Computed values

| formula | symmetry | lab value | method | result |
|---|---|---|---|---|
| Th₂PtSi₃ | P6/mmm, No. 191 | - | DFT (r2SCAN) | mean atomic volume 21 Å^3/atom |
| TlLaTe2 | P4/mmm | - | r²SCAN+rVV10 | density ρ 7.61 g/cc; energy above the lowest-energy combination of other phases 125 meV atom⁻¹; E_coh per atom 4.09 eV/atom; Fermi-level density of states 0.09 per eV per atom |
| monoclinic Sr₂MnMoO₆ | - | ordered moment = 4.17 μB (for Mn, 1.8 K, neutron powder diffraction) | r²SCAN+U+rVV10 | largest site-resolved magnetic moment 4.13 μB; μ_0M_s 0.00 T; energetic preference for ferromagnetism over the lowest-lying alternative ordering -15 meV per magnetic atom |
| Li₂NbSe₂Br | P6̄m2, No. 187 | - | HSE06+D3 | magnetic moment 0.0 μ_B/atom |